{"compound": "B-O₅Ta₂(001) surface", "system": "13.4 Å film", "measured": "O5Ta2 (phase not stated): electron affinity 3.3 eV", "method": "HSEsol", "CBM depth below vacuum [eV]": 5.37}
{"compound": "intermetallic NbMo", "space_group": "Fd3̄m", "method": "PBEsol+DMFT", "calculated band gap E_g [eV]": 0.00}
{"compound": "intermetallic NbW₄(110) surface", "space_group": "C2/m", "system": "8.5 Å film", "method": "r²SCAN+SOC", "surface formation energy [J m-2]": 3.72}
{"compound": "In₃Ga₃Al₂P₈ (indium gallium aluminum phosphide)", "space_group": "Pm", "system": "neutral indium on the aluminum site (site 2 of 2), 32-atom cell", "method": "evGW0@PBEsol", "calculated maximum bandgap in the neighbourhood of the Fermi energy [eV]": 1.799, "calculated E_gap (HOMO-LUMO) [eV]": 1.799}
{"compound": "V₂CrS₆ (vanadium chromium sulfide)", "space_group": "C2/m", "system": "freestanding sheet, 1 layer", "method": "PBEsol+DMFT", "max. long-lived d moment (PM state) [μ_B]": 2.579, "largest unscreened (instantaneous) d-shell local moment [μ_B]": 2.955}
{"compound": "intermetallic Ta₅Mo₄(100) surface", "space_group": "I4/mmm", "system": "9.6 Å film", "method": "r²SCAN+SOC", "remark": "doubtful: it includes the strain energy of another functional's geometry", "surface formation energy [J m-2]": 3.62}
{"compound": "NbTe₄ (niobium telluride)", "space_group": "P4/mcc", "measured": "volume 27.67 Å³/atom (diffraction)", "method": "DFT-PBEsol", "volume per atom [Å³ per atom]": 28.3}
{"compound": "H₂KNiO₅P(100) surface", "space_group": "Pmn2₁", "system": "11.0 Å film", "method": "DFT-PBEsol", "largest local spin magnetic moment μ_spin [μ_B]": 1.607}
{"compound": "monoclinic O₄WZn", "system": "substitutional rhenium on the tungsten site, 1 in 4", "method": "MS1", "net magnetic moment of the simulation cell (spin only) [μ_B]": 1, "largest local spin magnetic moment μ_spin [μ_B]": 0.676}
{"compound": "zinc-blende AlAs(110) surface", "space_group": "F4̄3m", "system": "8.0 Å film", "measured": "bulk AlAs (zincblende, F-43m): smallest direct gap 3.14 eV (300 K, transmission)", "method": "PBE0@PBE", "calculated E_g^dir [eV]": 3.021}
{"compound": "BeCdSSe", "space_group": "P3m1", "system": "neutral S vacancy, 36-atom cell", "method": "DFT (r2SCAN)", "average nearest-neighbor outward relaxation at the defect site [Å]": 0.111, "largest host-atom relaxation distance [Å]": 1.161}
{"compound": "MgPb₃Se₂Te₂", "space_group": "R3m", "system": "neutral lead on the tellurium site (next to 6 Pb), 32-atom cell", "method": "DFT (r2SCAN)", "remark": "doubtful: the moment doesn't fit the electron count, so bands are partly filled on this k-mesh", "net magnetic moment of the simulation cell (spin only) [μ_B]": 1.854, "largest local spin magnetic moment μ_spin [μ_B]": 0.538}
{"compound": "Mg5Y", "space_group": "R32", "method": "mTASK", "N(E) within ~0.2 eV of E_F [states/eV per atom]": 0.445}
{"compound": "BiSSbSe₄Sn₂", "space_group": "Cm", "method": "DFT (r2SCAN)", "enthalpy of formation [eV/atom]": -0.33}
{"compound": "Ba2TiSnO6", "space_group": "Fm-3m", "system": "neutral H interstitial, 40-atom cell", "method": "vdW-DF-C09", "remark": "doubtful: the moment doesn't fit the electron count, so bands are partly filled on this k-mesh", "calculated maximum bandgap in the neighbourhood of the Fermi energy [eV]": 2.907, "calculated E_gap (HOMO-LUMO) [eV]": 0.000}
{"compound": "In3GaAlSb5", "space_group": "Imm2", "system": "(100) surface, 4.5 Å film", "method": "hybrid DFT (HSE06)", "CBM depth below vacuum [eV]": 3.72}